{"formula": "CaLa₂Se₃", "sg": "P3̄m1", "xc": "vdW-DF3-opt2", "volume per atom [A^3/atom]": 27}
{"formula": "PbPt₁₀Sn", "sg": "Pmmm", "xc": "BEEF-vdW", "volume per atom [A^3/atom]": 17}
{"formula": "cubic lanthanum iron oxide", "sg": "Pm3̄m", "observed": "LaFeO3 (Pnma): volume 12.10 Å³/atom (50 K, diffraction)", "xc": "revTPSS", "remark": "doubtful", "volume per atom [A^3/atom]": 11}
{"formula": "rhombohedral erbium oxide fluoride", "xc": "PET-OMat-S (machine-learned potential)", "volume per atom [A^3/atom]": 13}
{"formula": "GeNi₆Pt", "sg": "P6̄m2", "case": "ISPIN = 1", "xc": "GGA-PBEsol", "volume per atom [A^3/atom]": 11}
{"formula": "2H-barium nickel trioxide", "case": "(0001)-plane biaxial strain: +2%", "observed": "unstrained BaNiO3 (P63/mmc): volume 13.20 Å³/atom (diffraction)", "xc": "MACE-MPA-0 (machine-learned potential)", "volume per atom [A^3/atom]": 14}
{"formula": "Mn₄Ta₅W", "sg": "P4/mmm", "case": "at p = 12 GPa", "xc": "r²SCAN", "volume per atom [A^3/atom]": 14}
{"formula": "B₄MoNb₂Zr", "sg": "R3̄m", "xc": "PET-OMAD-S (machine-learned potential)", "volume per atom [A^3/atom]": 12}